Computed values

We ran PET-OMAD-S (machine-learned potential) on CaCrO4 (I41/amd) and found that its G_Hill is 31.44 GPa, its Young's modulus E in the Hill approximation is 82.76 GPa, its c11 is 138.3 GPa, its c12 is 24.07 GPa, its c13 is 45.35 GPa and its c33 is 181.7 GPa. When Sn2PbZnS2Se2 (#10) is calculated with HSE06, the average volume per atom is 25 A^3/atom. We ran r²SCAN on Cu3PSSe3 (#8) and found that its formation energy per atom is -0.2 eV per atom. We ran r²SCAN on LiBaInSb2 (lithium barium indium antimonide) (#119) and found that its formation energy per atom is -0.8 eV per atom. When B2PSb (#115) is calculated with r2SCAN+D4, the calculated lowest direct bandgap is 0.799 eV. When Au2Cs3Cl2Br3 (#139) is calculated with HSE06, the average volume per atom is 38 A^3/atom. When zinc silicon nitride (ZnSiN2) (#160) (-1% biaxial strain parallel to (10-10)) is calculated with r2SCAN+D3(BJ), the lattice parameter c is 15.34 Å, the ρ_calc is 4.930 g/cm^3, the mean nearest-neighbour (NN) spacing is 1.763 Å, the minimum first-shell distance around Si is 1.636 Å, the maximum first-shell bond length around silicon is 1.636 Å and the strain perpendicular to the (10-10) plane is 0.717 %. We ran MACE-MPA-0 (machine-learned potential) on NbRu3Si4 (niobium ruthenium silicide) (#146) and found that its bulk modulus K is 212 GPa. When BaTi2O5 (Pmmn) is calculated with r²SCAN, the formation energy per atom is -3.4 eV per atom. When TaB3 (tantalum boride) (#12) (in the VB3 lattice) is calculated with HSE03+SOC, the DOS near E_F (about ±0.2 eV) is 0.075 states/eV per atom. When LuTaS4 (lutetium tantalum sulfide) (#15) ([001] axis strained uniaxially by +0.5%) is calculated with HSE06 (remark: without LO-TO splitting), the ω_max(Γ) is 444 cm⁻¹. We ran HSE06 on aluminium nitride (AlN) (#216) (+1.5% [111] uniaxial strain, lateral dimensions fixed) and found that its calculated lowest direct bandgap is 5.377 eV. As measured, AlN (F-43m) has a smallest direct gap of 5.93 eV (film, spectroscopic ellipsometry).